First-principles data

According to HSE06+D3(BJ), C$_{6}$H$_{4}$Br$_{2}$O$_{2}$Se (Pc) (at p = 0.5 GPa) has a volume of 13 Å³/atom. In the lab, C6H4Br2O2Se (Pc) at ambient pressure shows a volume of 13.96 Å³/atom (120 K, diffraction).

At the SCAN+rVV10 level, Pd2Au2Al (I4/mmm) shows a volume of 15 Å³/atom.